Calculated properties

We ran DFT-LDA on orthorhombic ordered Hf₅Mo₀.₅W₀.₅Cu₂ (space group Cmmm) (remark: doubtful: it includes the strain energy of another functional's geometry) and found that its mixing enthalpy with respect to I4/mmm Hf₅MoCu₂ and I4/mmm Hf₅WCu₂ is -3.258 meV atom⁻¹.
We ran DFT (PBEsol) on AlB4N4P (space group Cm) and found that its average volume per atom is 7.8 Å³ per atom.
When monoclinic HfTi₂Ru₆Fe₃C₃ (space group C2/m) is calculated with vdW-DF2, the DOS within ~0.4 eV of E_F is 0.486 states/eV per atom.
When a thin film exposing the (100) face of CeCoGeH (about 10 Å thick, with La for the outermost Ce) is calculated with DFT (PBEsol), the thickness between the outermost atoms is 8.191 Å and the d_NN between a substituted site and the rest of the film is 2.358 Å.
We ran hybrid DFT (HSE06) on the neutral V_Al defect in D019 trinickel aluminide (24-atom cell, Ni-rich) (remark: doubtful: it includes the strain energy of another functional's geometry) and found that its E_form is 1.61 eV.
We ran DFT (r2SCAN) on a (112̄0) slab of rhombohedral Sc-Pt-Ga compound Sc₄Pt₃Ga (space group R3̄m) (9.3 Å film) and found that its E_surf is 1.25 J/m².
When tetragonal Rh₂NiInC (rhodium nickel indium carbide) (space group P4/mmm) is calculated with hybrid DFT (HSE06), the average volume per atom is 12.7 Å³ per atom.
When the Co_Mg defect (6-fold site) in orthorhombic magnesium orthosilicate (space group Cmc2₁) (8.33% Co) is calculated with hybrid DFT (HSE06), the calculated largest E_g near the Fermi energy is 4.697 eV, the calculated ε(lowest unoccupied) − ε(highest occupied) is 4.697 eV, the total spin moment m_s of the cell is 3 μB and the highest spin magnetic moment among all atomic sites is 2.639 μB. Experiment gives undoped Mg2SiO4 (forsterite, olivine, Pnma) a band gap of 8.8 eV (approximate).
We ran hybrid DFT (HSE06) on a thin film exposing the (0001) face of Au-Cu compound Au₃Cu (about 12 Å thick ({0001} on the underlying hexagonal axes), with Pd for the outermost Au) and found that its calculated bandgap energy is 0.00 eV.
We ran DFT (PBEsol) on tetragonal MoCoNi₂Si₅ (molybdenum cobalt nickel silicide) (space group I4̄m2) and found that its formation energy is -0.38 eV/atom.
When a (112̄0) slab of hexagonal Fe-Pt compound FePt₂ (space group P6₃/mmc) (8.6 Å film) is calculated with MEAM (force field), the E_surf is 2.18 J/m².
We ran SG4 on hexagonal Sc₃ZnAl₃Si₂ (scandium zinc aluminum silicide) (space group P6̄2m) (remark: doubtful: it includes the strain energy of another functional's geometry) and found that its formation energy is -0.62 eV/atom.
When a (110) slab of tetragonal Ti-W compound Ti₂W (space group I4/mmm) (6.8 Å film) is calculated with v2-sregTM, the vacuum work function is 4.72 eV.
When a (0001) slab of hexagonal Rh-Ni compound RhNi₃ (space group P6₃/mmc) (4.1 Å film) is calculated with PBEsol+DMFT, the calculated bandgap energy is 0.00 eV.
When BaSr (space group I41/amd) is calculated with WC, the DOS within ~0.2 eV of E_F is 0.955 states/eV per atom.
We ran N12 on the Nb_Ni defect in L12 Ni₃Fe (1 in 24) and found that its DOS within ~0.4 eV of E_F is 1.042 states/eV per atom, its electron spin polarization in an energy window around E_F is -56.77 %, its total spin moment m_s of the cell is 32.77 μB and its highest spin magnetic moment among all atomic sites is 2.726 μB.
We ran rVV10 on the Cl_S defect in hexagonal ZrSSe (space group P6₃mc) (1 in 8) (remark: doubtful: the moment doesn't fit the electron count, so bands are partly filled on this k-mesh) and found that its calculated largest E_g near the Fermi energy is 0.400 eV and its calculated ε(lowest unoccupied) − ε(highest occupied) is 0.000 eV. In the lab, undoped ZrSSe (alloy, P-3m1) shows a band gap of 1.32 eV (optical absorption).
When PbSn2Te3 (space group Immm) is calculated with SCAN+rVV10 (remark: doubtful: it includes the strain energy of another functional's geometry), the formation energy is -0.26 eV/atom.
We ran DFT-LDA on the (001) surface of Mg4Co (space group C2/c) (7.8 Å film) and found that its vacuum work function is 2.89 eV.
When orthorhombic Zr-Co-Li-Ni compound Zr₆Co₆Li₂Ni (space group Immm) is calculated with SOGGA, the DOS within ~0.4 eV of E_F is 0.906 states/eV per atom.
We ran PET-MAD-S 1.6 (machine-learned potential) on Pt5Zn4Ga (space group P4/mmm) and found that its average volume per atom is 14.3 Å³ per atom.
We ran r²SCAN+SOC on the neutral Hᵢ defect in tetragonal Ba-Ga compound Ba₃Ga₂ (space group P4/mbm) (40-atom cell, Ba-rich) (remark: doubtful: it includes the strain energy of another functional's geometry) and found that its E_form is -0.94 eV.
When a neutral Pd vacancy in MgScPdNi (space group F-43m) (32-atom cell) is calculated with DFT (r2SCAN), the mean outward NN displacement Δr around the defect is -0.059 Å and the maximum host-atom displacement Δr_max is 0.115 Å.
We ran DFT (PBEsol) on a (010) slab of monoclinic Sr-Ir-Sn compound Sr₂Ir₂Sn (space group C2/c) (9.1 Å film) and found that its vacuum work function is 3.39 eV.
We ran MEAM (force field) on tetragonal Pd-Al compound Pd₈Al (space group I4/mmm) and found that its compression modulus is 191 GPa.
We ran r²SCAN+SOC on the Hf_Nb defect in β-W-type Nb₃In (1 in 24) and found that its substitutional energy is -0.22 eV.
When a (100) slab of t-hafnia (7.1 Å film) is calculated with WC (remark: doubtful: the cells may differ in a second way, such as a distortion that only some of them made, so their differences needn't come from the stated change), the ionisation energy is 5.86 eV.
We ran hybrid DFT (HSE06) on orthorhombic IrGaGe₂ (iridium gallium germanide) (space group Cmcm) (remark: doubtful: it includes the strain energy of another functional's geometry) and found that its formation energy is -0.29 eV/atom.
We ran DFT (PBEsol) on rhombohedral HfNbVMoO₆ (space group R3) (remark: doubtful) and found that its formation energy is -2.34 eV/atom.
When the neutral V_Se defect in tetragonal NpOSe (space group P4/nmm) (24-atom cell) is calculated with DFT (PBEsol), the total spin moment m_s of the cell is 26 μB and the highest spin magnetic moment among all atomic sites is 2.869 μB.
We ran DFT (PBEsol) on a (001) slab of orthorhombic Sc₂CuSe (scandium copper selenide) (space group Cmcm) (11.6 Å film) and found that its E_surf is 1.28 J/m².
When a (100) slab of tetragonal Ni-Cu-In compound Ni₂CuIn (space group I4/mmm) (5.8 Å film) is calculated with optB88-vdW, the DOS within ~0.2 eV of E_F is 0.595 states/eV per atom.